ordered In<sub>0.5</sub>Ga<sub>0.5</sub>Sb (P3m1, No. 156) was studied in HSE06, where its formation energy from the elements equals -0.20 eV/atom.
Nb<sub>3</sub>Co<sub>2</sub>Cu (P4/mmm, No. 123) was studied in MACE-MPA-0 (machine-learned potential), where its formation energy from the elements equals -0.03 eV/atom.
Within r²SCAN, Ni3P-type Ta<sub>3</sub>Ge is found to have a bulk elastic modulus of 211 GPa.
Within mBJ, double perovskite Ba<sub>2</sub>YSbO<sub>6</sub> (Fm-3m, No. 225) (+4.5% shear strain between [110] and [001]) (remark: doubtful) is found to have a m<sub>e</sub>* of 0.53 m_e.
Ni<sub>8</sub>PdAuSn<sub>2</sub> (P-1, No. 2) was studied in PBEsol, where its volume per atom equals 12.7 Å³ per atom.
Sc<sub>4</sub>RhCu<sub>2</sub>Ga (R-3m, No. 166) was studied in PET-OMat-S (machine-learned potential), where its lowest zone-center optical phonon frequency (negative if imaginary) equals 80.79 cm⁻¹.
NbAl4 (I4/m) was studied in HSE06, where its computed VBM–CBM gap equals 0.00 eV.
Within GFN1-xTB (tight binding), Cu<sub>2</sub>MgCl<sub>4</sub> (C2, No. 5) is found to have an energy per atom referenced to the I-42m atomic arrangement of 0.809 meV/atom.
LaScPtPdZn<sub>4</sub> (Amm2, No. 38) was studied in vdW-DF-C09 (remark: doubtful: it includes the strain energy of another functional's geometry), where its formation energy from the elements equals -0.60 eV/atom.
Within SCAN+rVV10, fcc argon is found to have a m<sub>e</sub>* of 0.53 m_e. Experimentally, Ar (Fm-3m) has an electron mass of 0.5 m_e (solid, from Wannier series of Xe impurity, impurity exciton spectra).
Within DD-RSH-CAM, carbon dioxide (CO<sub>2</sub>) (Pa-3, No. 205) (at 3 GPa) is found to have a computed VBM–CBM gap of 12.45 eV.
C<sub>12</sub>H<sub>4</sub>P<sub>2</sub>Se<sub>2</sub> (P-1, No. 2) (at 2 GPa) was studied in HSEsol, where its computed VBM–CBM gap equals 1.09 eV.
Within WC, InGa<sub>3</sub>P<sub>2</sub>Sb<sub>2</sub> (Cc, No. 9) (remark: doubtful: the gap is so narrow that the bands may be crossed or inverted) is found to have a computed VBM–CBM gap of 0.08 eV.
CoNi<sub>2</sub>Zn (P4/mmm, No. 123) was studied in MS-B86bl, where its volume per atom equals 11.1 Å³ per atom.
Ti<sub>3</sub>NbSiC<sub>2</sub> (Cmcm, No. 63) was studied in WC (remark: doubtful: it includes the strain energy of another functional's geometry), where its formation energy from the elements equals -0.87 eV/atom.
Li2HgSiS2Se2 (Fmm2) was studied in r²SCAN, where its density equals 4.326 g cm⁻³, its average nearest-neighbor distance equals 2.303 Å, its lattice constant a equals 7.901 Å, its cell parameter along the b axis equals 8.062 Å, its c-axis lattice parameter equals 11.20 Å and its average distance from the Li site to its 4 nearest neighbors equals 2.470 Å.
Within PBEsol, Sr2PtCoSi2 (P-4m2) (+1.6% biaxial strain in the (001) plane) is found to have a volume per atom of 22.9 Å³ per atom.
Within PET-OMat-S (machine-learned potential), Nb<sub>2</sub>Mo<sub>5</sub>Co (Pmmm, No. 47) (remark: without LO-TO splitting) is found to have a highest-frequency Γ mode without LO–TO splitting of 259 cm⁻¹.
AgHgSI (Pmma, No. 51) (+0.8% biaxial strain in the (001) plane) was studied in r²SCAN, where its volume per atom equals 30.0 Å³ per atom. When unstrained AgHgSI (Pmma) is measured, the volume is 29.06 Å³/atom (diffraction).
Within r²SCAN, Pt<sub>2</sub>NiCu<sub>9</sub> (Cmmm, No. 65) (+3% biaxial strain in the (001) plane) is found to have a longest Cu bond length in the first coordination shell of 2.765 Å and a strain along the (001) plane normal of -4.753 %.
Within r2SCAN+rVV10, C5H10N2NiO8 (P-1) (remark: without LO-TO splitting) is found to have a highest-frequency Γ mode without LO–TO splitting of 3541 cm⁻¹.
Within PBEsol, MgSnZnSe<sub>3</sub> (P3m1, No. 156) is found to have a volume per atom of 21.7 Å³ per atom.
Within PBEsol, lanthanum disilicate (La<sub>2</sub>Si<sub>2</sub>O<sub>7</sub>) (Fd-3m, No. 227) is found to have a Poisson's ratio (Voigt–Reuss–Hill average) of 0.295, a polycrystalline longitudinal elastic wave velocity v<sub>l</sub> of 7.517 km/s, an aggregate shear-wave velocity V<sub>S</sub> of 4.050 km/s and a Debye temperature from elastic constants of 600.5 K.
Sc<sub>6</sub>AlSn (P4/mmm, No. 123) was studied in r²SCAN, where its average DOS within approximately ±0.2 eV of the Fermi level equals 1.700 states/eV per atom.
Ti4Al (I4/mmm) was studied in PBEsol, where its formation energy from the elements equals -0.14 eV/atom.
HfV<sub>6</sub>Mn<sub>2</sub> (C2/m, No. 12) was studied in rMS-RPBEl, where its average DOS within approximately ±0.2 eV of the Fermi level equals 1.007 states/eV per atom.
Mg<sub>2</sub>CdZn<sub>2</sub>Se<sub>5</sub> (I-4m2, No. 119) (+1.2% uniaxial strain along [100]) was studied in PBEsol, where its m<sub>e</sub>* equals 0.12 m_e.
Within HSE06, CrSn<sub>2</sub> (P6<sub>2</sub>22, No. 180) (-0.75% biaxial strain in the (0001) plane) is found to have a computed VBM–CBM gap of 0.00 eV.
Within r2SCAN+rVV10, LiPtSn (F-43m, No. 216) is found to have a volume per atom of 19.2 Å³ per atom.
Within PBEsol, UPt<sub>2</sub>In (I4/mmm, No. 139) (+3% biaxial strain in the (001) plane, other dimensions held) is found to have an average DOS within approximately ±0.4 eV of the Fermi level of 1.748 states/eV per atom, a max. atomic spin moment m<sub>s</sub> of 1.611 μB, an elastic strain energy of 34.88 meV/atom and an average in-plane stress (σ<sub>xx</sub> + σ<sub>yy</sub>)/2 (tensile > 0) of 8.920 GPa.
MoFe3Te4 (P-43m) was studied in PBEsol, where its average DOS within approximately ±0.2 eV of the Fermi level equals 1.175 states/eV per atom, its spin polarization near E<sub>F</sub> equals -83.17 % and its max. atomic spin moment m<sub>s</sub> equals 2.545 μB.
Cu<sub>8</sub>Ge (I4/mmm, No. 139) (-1% biaxial strain in the (001) plane) was studied in r²SCAN, where its computed VBM–CBM gap equals 0.00 eV.